Calculated properties

## Ba4Au2AsP in P2/m
WC results
remark: doubtful
CBM effective mass: 0.22 mₑ

## Ca2TiSnPN3 in Pm, #6, biaxial ε∥ = +1.2%, (001) plane
r2SCAN meta-GGA results
calculated minimum direct band gap: 0.502 eV

## Pt2B in Pnnm, #58
r2SCAN meta-GGA results
density of states N(E) averaged over approximately EF ± 0.2 eV: 0.220 states/eV per atom

## BaMgO2 in P4/nmm
PBEsol+SOC results
calculated minimum direct band gap: 2.808 eV

## La6SnPb2 in Amm2
r2SCAN meta-GGA results
mass per unit volume: 7.354 g/cm^3
mean distance to the closest neighbouring atom: 3.252 Å
lattice parameter along the a axis: 4.720 Å
length of lattice vector b: 14.91 Å
length of lattice vector c: 8.772 Å
Sn-site bond length averaged over the 8 nearest neighbours: 3.297 Å

## LaMnAl6 in P4/mmm, #123, FM ordering
r²SCAN+rVV10 results
calculated energy gap: 0.00 eV

## K4NaLiB2P4 in Cm, #8
v2-sregTM results
calculated minimum direct band gap: 1.981 eV

## Cr3GaN in Cmcm
PBEsol+DMFT results
largest long-lived d-shell local moment in the paramagnetic state: 0.686 μB
largest instantaneous d-shell magnetic moment: 2.139 μB
quasiparticle mass enhancement 1/Z: 1.720

## VCo3 in P63/mmc, #194, biaxial ε∥ = -1.5%, (0001) plane
MEAM (force field) results
cell volume per atom: 11.0 Å³/atom
lab value: unstrained VCo3 (P6/mmm): volume = 11.21 Å³/atom (diffraction)

## NbW7 in P4/mmm, #123, at a pressure of 8 GPa
r2SCAN meta-GGA results
density of states N(E) averaged over approximately EF ± 0.2 eV: 0.338 states/eV per atom

## Cu6SnTeS8 in F-43m
MACE-MPA-0 (machine-learned potential) results
bulk modulus K: 35 GPa

## YLuBi2 in P4/mmm, #123
r2SCAN meta-GGA results
frequency of the lowest Γ-point optical mode (negative values denote imaginary frequencies): 46.65 cm-1